U2K2O7 (space group P21/c) | HSE06 | computed band gap 3.61 eV
VMnO4 (space group C2/c) | r2SCAN+U | bulk modulus B0 75 GPa
PtMn3O8 (space group R-3m) | r2SCAN+U+rVV10 | ρ 6.24 g cm⁻³ | formation energy ΔEcp relative to the most competing phases 98 meV atom⁻¹
Ta4InBi3O16(04-1) surface (space group P1) | r2SCAN | surface energy σ 1.00 J m⁻²
AlMg11Ca (space group C2/m) | revTPSS | computed band gap 0.00 eV
Nb3N2(10-1) surface (space group C2/m) | r2SCAN | work function φ 3.37 eV
ordered Mg0.5Cd0.5Te (space group P-4m2) | a fit to the RPA's screening (on r2SCAN's bands) | inverse screening length 1.11 Å⁻¹
BaZnBi2 (space group I4/mmm), (100) surface | r2SCAN | surface energy σ 0.45 J m⁻²
VTaO4 (space group I41md) | r2SCAN+rVV10 | rigidity modulus 108 GPa | E-modulus 280 GPa
ZrIn16Sc15S48 (space group P1) | HSE06+D3 | enthalpy of formation -1.40 eV per atom
GeAs4Te8 (space group F-43m) | r2SCAN+rVV10 | rigidity modulus 9 GPa | E-modulus 25 GPa
PuSb3(001) surface (space group C2/m) | r2SCAN | surface energy σ 0.32 J m⁻²
NbBaO2N(201) surface (space group P4/mmm) | HSE06, as a correction to r2SCAN+rVV10 | ionization energy I from DFT-HSE06 4.67 eV | electron affinity χ of the lowest-energy surface calculated with HSE06 3.63 eV
In3Au6Cu(01-12) surface (space group R-3) | RPBE | E_ads(H) from RPBE 0.33 eV
sulvanite-type TaCu3Se4 | HSE06 | computed smallest direct band-gap energy Eg,dir 3.03 eV | bandgap calculated with spin–orbit coupling (SOC) 2.42 eV [experiment: band gap = 2.43 eV (powder, optical absorption)]
La2Rh2In (space group P4/mbm) | r2SCAN | enthalpy of formation -0.78 eV per atom
ordered Mg0.2Hg0.8Te (space group I-4m2), H_i defect | r2SCAN+rVV10 (remark: may include the filling of a band) | Eb of one added H atom -1.38 eV
Hg3Tl2Te4 (space group C2/c) | a search for surface states (r2SCAN+rVV10) | computed band gap of the surface at the semilocal level 0.96 eV
trirutile-type MgBi2O6 | HSE06 | computed band gap 1.21 eV [experiment: optical gap = 1.8 eV (diffuse reflectance)]
Sn2OCN2 (space group Pccn) | r2SCAN+rVV10 | bulk modulus B0 31 GPa
CuMg7O16 (space group P-1) | r2SCAN (remark: the magnetic order is undecided) | maximum local magnetic moment 0.66 Bohr magnetons | magnetization 0.05 T | energy gain of the FM state over the most stable alternative spin configuration 0.0 meV per magnetic atom
BiCaBa (space group I4/mmm) | r2SCAN+rVV10 | enthalpy of formation -0.86 eV per atom
CdZn3Se4 (space group P-43m), (110) surface | r2SCAN | surface energy σ 0.39 J m⁻²
baddeleyite-type NbON (space group P21/c) | r2SCAN | enthalpy of formation -1.99 eV per atom